Simulation summary

LDA run on orthorhombic GeSi2 (Imm2, No. 44), +0.8% biaxial strain parallel to (001) (remark: without LO-TO splitting) finished: highest phonon wavenumber at q = 0 (without LO–TO splitting) = 484 cm^-1
PET-MAD-S 1.6 (machine-learned potential) run on tetragonal FGe2PZr2 (P4mm, No. 99) finished: average volume per atom = 17 Å3/atom
optB86b-vdW run on trigonal InN3Sc2 (P-3m1, No. 164) finished: arithmetic mean of the Voigt and Reuss shear moduli = 122.3 GPa, Hill-averaged Young's modulus = 303.9 GPa, elastic stiffness constant C11 = 390.9 GPa, elastic stiffness constant C12 = 108.5 GPa, elastic stiffness constant C13 = 98.16 GPa
PBEsol run on perovskite EuO3Ti (Pm-3m, No. 221), in the LaTiO3 lattice finished: total magnetic moment per atom = 1.4 Bohr magnetons per atom; vs measured: unstrained EuO3Ti (perovskite, slightly tetragonal at low temperature, I4/mcm): saturation moment per atom 1.346 μB (powder, SQUID magnetometry)
PBEsol run on cubic Ni3Pd (Fm-3m, No. 225) finished: formation energy per atom = 0.1 eV atom⁻¹
revPBE run on monoclinic O7Si2Y2 (P2_1/m, No. 11), +2% uniaxial deformation along [100], cell otherwise fixed finished: computed minimum direct energy gap = 5.517 eV
PBEsol run on orthorhombic Ge2HfO8Si (Cmmm, No. 65), under uniaxial strain of +2.4% in the [010] direction (remark: doubtful) finished: directionally averaged hole effective mass (harmonic mean) = 1.758 m₀, ΔE vs. the undeformed cell = 7.453 meV atom⁻¹
PBEsol run on R-Nb2O5, under uniaxial strain of -1% in the [100] direction finished: average Poisson strain = 0.362 %
optB88-vdW run on CdI2-type PtSe2, -1% biaxial strain parallel to (0001) (remark: doubtful: it relaxed to a cell whose proportions differ from the given one's by over 8%) finished: average volume per atom = 22 Å3/atom; vs measured: unstrained PtSe2 (P-3m1): volume 20.18 Å³/atom (diffraction)
LDA run on GeSb2Te4, atomically thin sheet finished: formation energy per atom = -0.1 eV atom⁻¹
MACE-MPA-0 (machine-learned potential) run on tetragonal Ba2O6SnTi (P4/mmm, No. 123), +1% biaxial strain parallel to (001) finished: average volume per atom = 14 Å3/atom
PBE+D3(BJ) run on hexagonal MoS4Sn (P-6m2, No. 187) finished: average volume per atom = 19 Å3/atom